## ringwoodite (Mg2SiO4), -1.5% strain applied along the [111] axis
DD-RSH-CAM results
calculated band-gap energy: 9.19 eV
measured: unstrained Mg2SiO4 (forsterite, Pnma): band gap 8.7 eV (300 K, normal-incidence specular reflectance)

## Ir3CoSb4Se4 (R3, no. 146), at the lattice parameters of CoIr3Sb4Te4
MS-PBEl results
calculated band-gap energy: 0.82 eV

## NiTa (P4/mmm, no. 123), at the lattice parameters of TaPt
WC results
calculated band-gap energy: 0.00 eV

## SnCdO3 (Cmcm, no. 63)
r2SCAN results
calculated band-gap energy: 1.38 eV
measured: SnCdO3 (Pnma): band gap 3.0 eV (powder)

## scheelite NbLuO4 (I41/a, no. 88)
PBEsol results
calculated band-gap energy: 3.72 eV

## ZrP2O6F2 (P-3m1), +2% biaxial strain in the (0001) plane
B3LYP results
calculated band-gap energy: 6.04 eV

## Ca2BaP2 (P-3m1, no. 164)
HSE06 results
calculated band-gap energy: 2.17 eV

## Rh2GeSb (Pmc21, no. 26)
HISS+SOC results
calculated band-gap energy: 0.00 eV

## Rb4PdPtH4 (Cmmm), on the lattice of Cs4PdPtH4
r2SCAN results
calculated band-gap energy: 1.31 eV

## InMn2AgTe4 (I-42m, no. 121), -0.75% equibiaxial strain in (001)
DD-RSH-CAM results
calculated band-gap energy: 2.13 eV

## In5P4Sb (Cm, no. 8), +3% strain applied along the [100] axis
HSE06 results
calculated band-gap energy: 0.54 eV

## Zn2HgS3 (R3m, no. 160)
HSE06 results
calculated band-gap energy: 1.75 eV